PBEsol run on PtSi2Zr in #31 finished: distance from Zr to its farthest first-shell neighbor = 3.522 Å
PBEsol run on 4H hexagonal Ag, under biaxial strain of +2.4% in the (0001) plane finished: a-axis length = 2.940 Å, c-axis lattice parameter = 9.158 Å, density ρ = 10.45 g/cm3, average nearest-neighbor distance = 2.850 Å, minimum first-shell distance around Ag = 2.850 Å, distance from Ag to its farthest first-shell neighbor = 2.940 Å; vs experiment: unstrained Ag (P63/mmc): a = 2.886, c = 10 Å (diffraction); unstrained Ag (phase not stated): density = 10.5 g/cm³ (293 K, cubic)
PBEsol run on AgLu2Tl in #225, pressure: 4.5 GPa finished: softest optical mode frequency at q = 0 (negative if unstable) = 75.61 cm^-1
AM05 run on In3Na in #221 finished: longitudinal wave velocity of the polycrystalline aggregate = 2.822 km/s, polycrystalline transverse sound velocity = 1.451 km/s, Debye temperature from elastic constants = 165.3 K
PBEsol run on NaSi2N3 in Cmc21, -2.4% uniaxial strain along [010] finished: E(ε) − E(0) = 5.611 meV per atom, longitudinal stress in uniaxial tension (+) or compression (−) = -6.920 GPa
r2SCAN run on ordered Mg0.5Zn0.5F2 in #65 finished: average electron effective mass = 0.51 m0
PBE+U run on BaNb2V2O11 in R-3m finished: a-axis length = 5.650 Å, c-axis lattice parameter = 28.54 Å
PBEsol run on 4H-Si finished: polycrystalline shear modulus in the Voigt-Reuss-Hill approximation = 60.82 GPa, VRH Young's modulus = 150.1 GPa, elastic stiffness c11 = 183.7 GPa, elastic stiffness c12 = 56.03 GPa, elastic stiffness c13 = 40.99 GPa; vs experiment: Si (Fd-3m): shear modulus = 66.2 GPa; Si (phase not stated): Young's modulus = 160 GPa (membrane material)
LDA run on O5V2 in #139, keeping the Ta2O5 lattice finished: average nearest-neighbor distance = 1.899 Å, average of the 5 shortest interatomic distances from the V site = 1.908 Å
PBE run on ordered Sc0.5Al0.5N in #156, ε = +3.6% along [11-20], all other strain components zero finished: static ε_r = 13
GFN1-xTB (tight binding) run on HfTi5C3N3 in Cm, +3.6% biaxial strain in the (100) plane finished: volume = 10 Å3/atom
WC run on AgLiBi2O6 in R3 (remark: doubtful: it includes the strain energy of another functional's geometry) finished: heat of formation = -0.9 eV per atom
PBE run on ordered Ge0.25Si0.75O2 in #12, under biaxial strain of +2% in the (100) plane finished: average electron effective mass = 0.41 m0
PET-OMat-S (machine-learned potential) run on Ga2InSb3 in #186 finished: heat of formation = -0.1 eV per atom
LDA (VWN) run on TiTaCN in P3m1 finished: computed energy gap = 0.0 eV
GFN1-xTB (tight binding) run on Mo2S3Se5W2 in #6, under biaxial strain of +1.2% in the (001) plane finished: average electron effective mass = 0.84 m0